1. AgGaTe2 in I-42d: GGA-PBEsol volume 29.8 Å³/atom; vs observed: volume = 29.51 Å³/atom (diffraction)
2. Sn2Si3Ge5 in I-4m2: LAK volume 25.2 Å³/atom
3. zinc-blende AlAs in F-43m, -1% biaxial strain in the (111) plane: GGA-PBEsol volume 22.6 Å³/atom; vs observed: unstrained AlAs (F-43m): volume = 22.67 Å³/atom (diffraction)
4. ordered InSb$_{0.5}$As$_{0.5}$ in P$\bar{4}$m2, tetragonal, P-4m2 order with 22% unlike pairs: GGA-PBE volume 32.6 Å³/atom